Computed values

crystal	symmetry	case	functional	remark	result	lab value
tetragonal AlPt(1 1 0) surface	P4/mmm	6.8 Å film	SevenNet-l3i5 (machine-learned potential)	-	surface energy per unit area 1.13 J m-2	-
trigonal PbSbAsO6(11-20) surface	P312	5.2 Å film	DFT (PBE)	-	surface energy per unit area 0.55 J m-2	-
tetragonal SnTiSr2O6	I4/m	vanadium replacing titanium, 1 in 4	DFT (PBE)	-	theoretical largest spacing between adjacent energy levels near the Fermi level 1.833 eV; theoretical HOMO-LUMO gap 0.296 eV	-
Mo3SeS5	-	sheet	DFT (PBE)	-	theoretical largest spacing between adjacent energy levels near the Fermi level 1.748 eV; theoretical HOMO-LUMO gap 1.748 eV	-
rock-salt LuSe	Fm-3m	(110) surface, 3.9 Å film	DFT (PBE)	-	electron work function 2.96 eV	-
c-Si	-	-	AM05	-	V/N 20.1 Å³ per atom	volume 20.02 Å³/atom (diffraction)
orthorhombic NiFeCeSi	Cmcm	-	DFT (PBE)	-	E_f -0.56 eV/atom	-
r-BN	R3m	sheet, 1 layer	non-SCC DFTB+LJ (tight binding)	-	hole effective mass (harmonic mean over directions) 0.639 mₑ	-
α-WO3	P4/nmm	phosphorus replacing oxygen (next to 1 W), under -0.8% of biaxial strain in the (001) plane, 1 in 24	DFT (LDA)	-	substitution energy 6.97 eV	-
MnNiF4	Cmmm	-	DFT (PBEsol)	-	a-axis lattice constant 6.697 Å; unit-cell parameter b 6.748 Å; lattice parameter c 3.157 Å	-
monoclinic Ge2Se3S	Cm	-	B3LYP	-	theoretical bandgap 2.16 eV	-
bcc Mo(1 1 0) surface	-	20.1 Å film	DFT (PBE)	-	electron work function 4.58 eV	work function 4.95 eV ((110) face)
rhombohedral Cd2I3Cl	R-3m	sheet, 2 layers	r2SCAN+D3(BJ)	-	conduction band minimum below the vacuum level 4.09 eV	-
Al3GaP3As	Amm2	-	DFT (PBE)	-	E_f -0.54 eV/atom	-
rhombohedral Ge3SnSi2N8	R-3m	-	DFT (PBE)	-	E_f -0.06 eV/atom	-
GaAs	-	(110) film, about 8 Å thick, with Sb for the outermost As	HSE06@PBE	-	conduction band minimum below the vacuum level 3.64 eV	-
rhombohedral TaNaO3	R-3	-	r2SCAN+D3(BJ)	-	single-crystal elastic constant C44 32.60 GPa; Poisson's ratio νH in the Hill approximation 0.287; vL (polycrystal) 4.864 km/s; shear sound speed (polycrystalline) 2.660 km/s; Debye temperature ΘD from the average sound velocity 379.2 K	-
Bi2BaO4	-	sheet	HSEsol	-	theoretical bandgap 3.98 eV	-
BiSb3Te6	-	sheet	HSEsol	-	theoretical largest spacing between adjacent energy levels near the Fermi level 1.035 eV; theoretical HOMO-LUMO gap 1.035 eV	-
rhombohedral Al2GaInO6	R3	neutral hydrogen interstitial, 40-atom cell, from the pure elements	DFT (PBE)	-	formation enthalpy 2.28 eV	-
monoclinic Zr4Hf4SiCN6	P2/m	-	DFT (PBEsol)	doubtful: it includes the strain energy of another functional's geometry	ΔE_mix vs. R-3m Hf2Zr2CN3 and R-3m Hf2Zr2SiN3 114.6 meV/atom	-
rhombohedral In5P3As2(11-20) surface	R3m	6.4 Å film	DFT (r2SCAN)	-	valence band maximum below the vacuum level 5.31 eV	-
orthorhombic SnIn2Ag4Sb	Pmm2	-	DFT (PBE)	-	average DOS within approximately ±0.4 eV of the Fermi level 0.374 states/eV per atom	-
cubic PtBaP	P2_13	-	DFT (PBEsol)	-	average DOS within approximately ±0.4 eV of the Fermi level 0.398 states/eV per atom	-